Volume, by material and method

Cs3Pb2P7O21 (P-1)
- calculated, r²SCAN: 16.44 Å³/atom
- measured: 16.29 Å³/atom (diffraction)

KGeTaO5 (Pna21)
- calculated, r²SCAN: 15.48 Å³/atom
- calculated, HSEsol: 15.24 Å³/atom
- measured: 15.31 Å³/atom (diffraction)

LaP3O9 (C2221)
- calculated, r²SCAN+rVV10: 13.77 Å³/atom
- calculated, r²SCAN: 14.02 Å³/atom
- calculated, r²SCAN0: 13.87 Å³/atom
- calculated, GGA-PBEsol: 13.92 Å³/atom
- calculated, SevenNet-l3i5 (machine-learned potential): 14.41 Å³/atom
- calculated, HSE: 14.13 Å³/atom
- measured: 13.90 Å³/atom (diffraction)

C18H20N2Se2 (P-1)
- calculated, r²SCAN+rVV10: 9.56 Å³/atom
- measured: 10.30 Å³/atom (296 K, diffraction)

monoclinic Na3YCl6 (P21/c)
- calculated, r²SCAN: 25.02 Å³/atom
- calculated, the RPA on the volume (on r²SCAN's orbitals): 24.24 Å³/atom
- calculated, GGA-PBEsol: 24.78 Å³/atom
- calculated, r²SCAN+rVV10: 24.31 Å³/atom
- calculated, PET-OMat-S (machine-learned potential): 26.16 Å³/atom
- measured: 25.23 Å³/atom (293 K, diffraction)

chalcopyrite NaPN2 (I-42d)
- calculated, PBE0: 10.72 Å³/atom
- calculated, GGA-PBE: 11.06 Å³/atom
- calculated, r²SCAN: 10.73 Å³/atom
- calculated, LDA: 10.55 Å³/atom
- calculated, PET-OMat-S (machine-learned potential): 11.01 Å³/atom
- calculated, GGA-PBEsol: 10.81 Å³/atom
- calculated, PET-MAD-S 1.6 (machine-learned potential): 10.69 Å³/atom
- calculated, PET-OMat-S+D3(BJ) (machine-learned potential): 10.68 Å³/atom
- measured: 10.78 Å³/atom (diffraction)

Rb2Co(SO4)2·6H2O (P21/c)
- calculated, r²SCAN+U: 11 Å³/atom
- measured: 11.07 Å³/atom (293 K, diffraction)

MgFe6Ge6 (P6/mmm)
- calculated, CHGNet 0.3.0 (machine-learned potential): 13.73 Å³/atom
- calculated, r²SCAN: 13.84 Å³/atom
- calculated, GGA-PBE: 13.58 Å³/atom
- calculated, GGA-PBEsol: 12.93 Å³/atom
- measured: 13.76 Å³/atom (diffraction)

C4H6N2O4S (P-1)
- calculated, r²SCAN+rVV10: 9.09 Å³/atom
- measured: 9.48 Å³/atom (100 K, diffraction)

LiMg2Tl (Fm-3m)
- calculated, GGA-PBE: 21.45 Å³/atom
- calculated, LAK: 21.2 Å³/atom
- calculated, PET-OMat-S (machine-learned potential): 21.31 Å³/atom
- calculated, PBE+D3: 20.76 Å³/atom
- calculated, r²SCAN: 20.61 Å³/atom
- calculated, PET-OMAD-S (machine-learned potential): 20.52 Å³/atom
- calculated, WC: 20.62 Å³/atom
- measured: 19.97 Å³/atom (diffraction)

IrSi3 (P63mc)
- calculated, GGA-PBE: 15.88 Å³/atom
- calculated, SCAN: 15.13 Å³/atom
- calculated, GGA-PBEsol: 15.34 Å³/atom
- calculated, OFR2: 15.43 Å³/atom
- calculated, PBE0: 15.2 Å³/atom
- calculated, r²SCAN0: 15.01 Å³/atom
- calculated, LDA: 15.09 Å³/atom
- calculated, r²SCAN: 15.43 Å³/atom
- measured: 13.57 Å³/atom (diffraction)

C12H34Gd2N2O26P4 (P-1)
- calculated, r²SCAN+rVV10: 9.21 Å³/atom
- measured: 9.55 Å³/atom (293 K, diffraction)